| formula | symmetry | case | measured | functional | result |
|---|---|---|---|---|---|
| Zn2SeIBr | P42mc | - | - | HSE06+D3 | calculated least direct gap 3.07 eV; density 5.03 g/cm³ |
| full-Heusler Na2TlSb | - | - | - | DFT-HSE06 | calculated least direct gap 0.82 eV |
| K2NbOBr5 | P2 | no spin | - | r²SCAN+rVV10 | calculated least direct gap 1.20 eV |
| Ba2PdTiO6 | Fm-3m | - | - | DFT-HSE06 | calculated least direct gap 2.14 eV |
| Ga3Ge4P3 | Imm2 | - | - | DFT-r2SCAN | calculated least direct gap 1.22 eV |
| Br2Cl | C2 | - | - | DFT-HSE06 | calculated least direct gap 2.91 eV |
| SrSn2Br2F4 | I4/mmm | - | - | DFT-HSE06 | calculated least direct gap 3.41 eV |
| thoreaulite (SnTa2O6) | - | - | - | DFT-HSE06 | calculated least direct gap 3.08 eV |
| Li3AlN2 | I-42d | - | Li3AlN2 (cubic, Ia-3): band gap = 4.4 eV | DFT-HSE06 | calculated least direct gap 4.01 eV |
| Ga2IBr4Cl3 | P2 | - | - | DFT-HSE06 | calculated least direct gap 3.17 eV |
| Ca2Pb | Pnma | - | band gap = 0.46 eV (temperature dependence of resistivity) | r²SCAN+rVV10 | calculated least direct gap 0.22 eV |
| Ca2SnAsBr5 | P3m1 | - | - | r²SCAN+rVV10 | calculated least direct gap 1.54 eV |
| Cd5Te4I2 | Cm | - | - | DFT-HSE06 | calculated least direct gap 1.95 eV |
| LiIn(TeO3)2 | P3 | - | - | DFT-HSE06 | calculated least direct gap 5.15 eV |
| Ca4GeN4 | P21/c | - | - | DFT-HSE06 | calculated least direct gap 2.46 eV |
| xenotime YPO4 | I41/amd | - | optical gap = 8.55 eV (powder, 7 K, exciton peak in VUV luminescence excitation spectrum), density = 4.277 g/cm³ (xenotime, X-ray density) | DFT-HSE06 | calculated least direct gap 8.06 eV; density 4.25 g/cm³; energy above competing phases -173 meV/atom |
| Li3BiBr6 | R3 | - | - | DFT-HSE06 | calculated least direct gap 4.30 eV |
| ZnWO4 | C2/m | no spin | - | DFT-r2SCAN | calculated least direct gap 3.16 eV |
| CsBrF2 | P4/mmm | - | - | DFT-HSE06 | calculated least direct gap 4.33 eV; density 3.77 g/cm³; energy above competing phases 40 meV/atom |
| KAlH2F2 | P4/mmm | - | - | DFT-HSE06 | calculated least direct gap 5.89 eV |
| Pb3Sb2Te6 | P2/m | - | - | DFT-HSE06 | calculated least direct gap 0.71 eV |
| NaNO3 | Ama2 | - | - | DFT-r2SCAN | calculated least direct gap 3.79 eV |
| NaCdF3 | R3c | - | - | DFT-r2SCAN | calculated least direct gap 4.22 eV |
| ordered Na0.25Li0.75I | P21 | - | - | r²SCAN+rVV10 | calculated least direct gap 4.69 eV |
| LiHgO | C2/m | - | - | DFT-HSE06 | calculated least direct gap 2.12 eV |
| NaLi4CuN2 | Immm | - | - | DFT-r2SCAN | calculated least direct gap 1.26 eV |
| PbPtI6 | R-3 | - | - | DFT-HSE06 | calculated least direct gap 1.25 eV |
| LiCuSbO4 | P2/m | - | - | DFT-r2SCAN | calculated least direct gap 2.26 eV |
| Ca3Zn3W2O12 | Ia-3d | - | - | DFT-HSE06 | calculated least direct gap 4.42 eV; calculated band gap with spin-orbit coupling 4.37 eV |
| NaLiCO3 | P-62m | - | - | HSE06+D3 | calculated least direct gap 6.41 eV; density 2.33 g/cm³; energy above competing phases 14 meV/atom |
| RbAgAu2Se2 | C2/m | - | - | DFT-HSE06 | calculated least direct gap 2.59 eV; calculated band gap with spin-orbit coupling 1.77 eV |
| CsNbO3 | C2/m | - | - | DFT-HSE06 | calculated least direct gap 5.03 eV |